Calculated properties

Measurements on unstrained Th3Si2 (P4/mbm) find a = 7.84, c = 4.152 Å (x-ray diffraction) and a density of 9.8 g/cm³ (X-ray). r2SCAN predicts that tetragonal Th3Si2 in No. 127 (-2% equibiaxial strain in (100)) has a lattice constant c of 4.086 Å, a density of 9.970 g/cm³, a mean distance to the nearest neighbour of 2.844 Å, a shortest distance from Th to its first shell of neighbours of 3.072 Å, a longest distance from Th to its first shell of neighbours of 3.557 Å and a strain normal to the (100) plane of 1.426 %.
EAM (force field) predicts that orthorhombic FePtPdNi in No. 47 (+1.2% equibiaxial strain in (100)) has a volume of 12.9 Å³ per atom.
PBE predicts that tetragonal YSi2NbO8 in No. 82 (-3.6% equibiaxial strain in (001)) has a theoretical smallest direct gap of 3.044 eV.
AM05 predicts that rhombohedral SrAg4CTe in No. 160 has a formation energy of 0.26 eV per atom.
In the lab, unstrained SiO2 (amorphous, fused silica) shows a band gap of 8.9 eV. HSE06@PBE predicts that high quartz (silica) (+3% strain along [0001], no Poisson relaxation) has a theoretical band gap of 7.35 eV.
Measurements on unstrained NaNbO3 (Pbcm) find a smallest direct gap of 4.45 eV (295 K, spectroscopic ellipsometry). HSE06 predicts that NaNbO3 in R3m (+0.75% biaxial strain in the (0001) plane) has a theoretical smallest direct gap of 4.879 eV.
PBE predicts that Lu5Nd3VCd3 in P63mc has a volume of 27.6 Å³ per atom.
r2SCAN+D3(BJ) gives a sheet of TiTe2 (titanium ditelluride) a lowest optical phonon at the zone centre (negative if imaginary) of 98.49 cm⁻¹.